DFT results

Compound	Space group	System	Method	Remark	Result	experimental value
Nb₂Ta₂HfC₅	R3̄m	-3% biaxial strain in the (0001) plane	PET-MAD-S 1.6 (machine-learned potential)	-	volume per atom 11 Å³ per atom	-
Ti₂YLaS₆	Fm3̄m	-	SevenNet-0 (machine-learned potential)	-	incompressibility 107 GPa	-
HfSnS4	C2/m	-2.4% uniaxial strain along [001]	PBE+D3(BJ)	-	maximum first-shell bond length around hafnium 2.563 Å; average lateral strain 0.637 %	-
Cd₂SSe	Pmc2₁	Pmc21 order with 25% unlike pairs	PBEsol	doubtful: it includes the strain energy of another functional's geometry	energy per atom referenced to the Pm atomic arrangement 1.386 meV atom⁻¹	-
FeSb	P63/mmc	spins alternating (10-10) planes	LDA	-	average DOS within approximately ±0.4 eV of the Fermi level 0.891 states/eV per atom; largest single-site spin moment (m_max) 1.973 μB	-
PdCo	Pm3̄m	-	revPBE	-	calculated electronic band gap 0.0 eV	Pd0.5Co0.5 (alloy): band gap = 0 eV (metallic, no gap)
SnFCl	P4/nmm	on the lattice of PbFCl	PBEsol	-	calculated electronic band gap 2.3 eV	-
FeLiNO₄	Pnma	-	PBEsol	not the ground state	magnetic moment 0.6 μB/atom	-
ZnSiN₂ (zinc silicon nitride)	P3m1	+2.25% biaxial strain in the (0001) plane	PBE+D3	-	volume per atom 11 Å³ per atom	-
SnZn₂GeO₆	R3	-1.2% biaxial strain in the (0001) plane	LDA	-	calculated electronic band gap 2.2 eV	-
GaSc₂YN₄	R3̄m	-	PBEsol	-	direction-averaged hole mass mh (harmonic mean) 0.612 m_0	-
CuSe (copper(II) selenide)	P4₂/mmc	-	LDA	-	elastic constant C44 -14.31 GPa	-
PdCl₂ (palladium(II) chloride)	P4₂/mnm	-	LDA	-	volume per atom 20 Å³ per atom	PdCl2 (Pnnm): volume = 23.33 Å³/atom (diffraction)
Nb₄TaP₅	P6̄m2	-	PBEsol	-	volume per atom 16 Å³ per atom	-
B1 indium nitride	-	-0.75% uniaxial strain along [001]	PBEsol	-	volume per atom 13 Å³ per atom	unstrained InN (P63mc): volume = 15.39 Å³/atom (diffraction)
SbCrO3	P4mm	at 6 GPa	r²SCAN	-	magnetic moment 0.6 μB/atom	-
VSnS2Se2	P3m1	-	PBE+D3(BJ)	-	average DOS within approximately ±0.2 eV of the Fermi level 0.374 states/eV per atom; spin polarization P close to the Fermi level 76.43 %; largest single-site spin moment (m_max) 1.191 μB	-
AlGaPd₆	P4/mmm	at 1.5 GPa	PBEsol	-	average DOS within approximately ±0.2 eV of the Fermi level 0.808 states/eV per atom	-
spinel zinc thiochromite	Fd3̄m	-	r²SCAN	-	effective mass of electrons 0.31 m_0	-
hexagonal NiSe	P63/mmc	-	HSE06	-	calculated electronic band gap 0.0 eV	-
Ga3AlN4	P3m1	+1% uniaxial strain along [0001]	PBE	-	calculated electronic band gap 2.1 eV	Al0.25Ga0.75N (alloy, amorphous): optical gap = 4.1 eV (film, from transmission cutoff near 300 nm, UV-visible transmission)
AlGaO₃	R3̄c	-	PBEsol	without LO-TO splitting	top zone-centre optical mode 711 cm^-1	-
ZrHf₂S₅Se	P3m1	+1.5% biaxial strain in the (0001) plane	MACE-MPA-0+D3(BJ) (machine-learned potential)	-	volume per atom 23 Å³ per atom	-
NaSbBr₂Cl₂	Pm	+2% biaxial strain in the (100) plane	PBE+D3(BJ)	-	strain energy Es 2.120 meV atom⁻¹; mean in-plane normal stress in the tension-positive convention 0.593 GPa	-